Crystal, Space group, Method, Result
NaEuBO3, C2/m, "the Hubbard-I limit (on PBEsol, with multiplets scaled to measurement)", valency of the f-element ion within the Hubbard-I approximation 2
Ce3Pt2Sn3, Cmcm, "the Hubbard-I limit (on PBEsol, with multiplets scaled to measurement)", valency of the f-element ion within the Hubbard-I approximation 3; valence-band-to-f charge-transfer energy in the Hubbard-I approximation 3.7 eV
U2CN, R-3m, "the Hubbard-I limit (on PBEsol, with multiplets scaled as the lanthanides' are)", valency of the f-element ion within the Hubbard-I approximation 4; valence-band-to-f charge-transfer energy in the Hubbard-I approximation 1.3 eV
Tm2Ir3Cu, R-3m, "the Hubbard-I limit (on PBEsol, with multiplets scaled to measurement)", valency of the f-element ion within the Hubbard-I approximation 3; valence-band-to-f charge-transfer energy in the Hubbard-I approximation 2.1 eV